Computed values

Sn6SiO8 [F-43m] by PBEsol (remark: doubtful) => hole mass (harmonic mean over directions) 0.730 m_e
Cd4SnSe5 [Imm2] by PBEsol => hole mass (harmonic mean over directions) 2.169 m_e
WRuCoNi [Pmmm] by r2SCAN+rVV10 (remark: doubtful: it includes the strain energy of another functional's geometry) => energy of formation 0.02 eV per atom
ordered Zn0.75Cd0.25Se0.25S0.5Te0.25 [Cm] by HSE06 => calculated band gap 1.72 eV
ordered Ta1.5Nb2.5Au [Amm2] by r2SCAN => mean distance from Nb to its 14 nearest neighbours 3.043 Å
Ru3Rh2Al5 [P2/m] by BEEF-vdW => density of states within about 0.2 eV of the Fermi level 0.566 states/eV per atom
C2Cl4S2 [P2_1/c], at 6 GPa by optB88-vdW => calculated smallest direct gap 2.488 eV
Zr2TiSn [P4/mmm] by SCAN+rVV10 => energy of formation -0.41 eV per atom
LaBrI2 [Cmcm], +1.5% biaxial strain in the (010) plane by rVV10 (remark: without LO-TO splitting) => top optical phonon 152 cm⁻¹
InGaPSb [P3m1] by PBEsol+D3 (remark: without LO-TO splitting) => top optical phonon 335 cm⁻¹
CsSrBiBr6 [P312], -1.6% biaxial strain in the (11-20) plane by r2SCAN => lowest optical phonon at the zone centre (negative if imaginary) 11.08 cm⁻¹, mean electronic relative permittivity 2.926, long-wavelength refractive index (mean over directions) 1.711
Ba2AlTaO6 [Fm-3m], +1.5% uniaxial strain along [001], other dimensions held by r2SCAN => energy relative to the unstrained cell 1.977 meV/atom, uniaxial stress, positive in tension 3.699 GPa
palmierite-type Sr3V2O8 by HSE06 => volume 14.2 Å³ per atom [lab value: volume = 14.10 Å³/atom (diffraction)]
Al4ZrSiO10 [Amm2] by r2SCAN+D3(BJ) => volume 10.1 Å³ per atom
Zn2ZrO4 [Imma] by rigid-ion Morse (force field) => shear modulus (Hill average) 68.14 GPa, Young's modulus (Hill average) 179.2 GPa, Poisson's ratio (Hill average) 0.315, longitudinal speed of sound in a polycrystal 6.586 km/s, transverse speed of sound in a polycrystal 3.426 km/s, elastic Debye temperature 503.0 K
V6C3N [R3], on the lattice of Ta6C3N by HSE06 => density of states within about 0.2 eV of the Fermi level 0.606 states/eV per atom
LuN [F-43m] by r2SCAN => density 9.447 g/cm³, mean distance to the nearest neighbour 2.210 Å, lattice constant a 5.103 Å, mean distance from the Lu site to its 4 nearest neighbours 2.210 Å [lab value: LuN (Fm-3m): density = 11.6 g/cm³]
Mn2RhB2 [Cmmm] by r2SCAN => net moment 1.33 μB per atom
Fe7Al2 [P-3m1], at 3 GPa by PBEsol => volume 11.1 Å³ per atom
CdZn2SSe2 [Cm] by r2SCAN => calculated smallest direct gap 1.572 eV
Zr6WPt [I4/mmm], on the lattice of Nb6WPt by PBEsol (remark: without LO-TO splitting) => top optical phonon 243 cm⁻¹
ZnInAsSe [R3m], +1% biaxial strain in the (0001) plane, other dimensions held by PBEsol+D3 => energy relative to the unstrained cell 2.322 meV/atom, mean in-plane stress, positive in tension 1.402 GPa
CoPtF6 [R-3], -0.8% biaxial strain in the (10-10) plane by HSE06 => volume 12.9 Å³ per atom [lab value: unstrained CoPtF6 (R-3): volume = 12.46 Å³/atom (diffraction)]
Ga6AsSb5 [Pmm2] by HSE06 => calculated band gap 0.70 eV
CaLaZnNbO6 [P1] by SevenNet-0+D3(BJ) (machine-learned potential) => volume 12.6 Å³ per atom
ordered ScRhTe0.25S0.75 [P-43m] by HSE12 => calculated band gap 0.57 eV
Al3BN2As2 [Cm] by HSE06 => calculated band gap 0.52 eV
ZrAu2Al [Fm-3m] by PBEsol => volume 17.7 Å³ per atom
SrBaCu2As2 [P-3m1] by PBEsol => lowest optical phonon at the zone centre (negative if imaginary) 77.99 cm⁻¹
ordered Ga0.8Al0.2N [R3m] by GFN1-xTB (tight binding) => volume 12.8 Å³ per atom
KAg2SbCl6 [R-3] by r2SCAN => mean electron mass 1.04 electron masses
SnSi2 [I4_1/amd] by PBEsol0 => calculated smallest direct gap 1.196 eV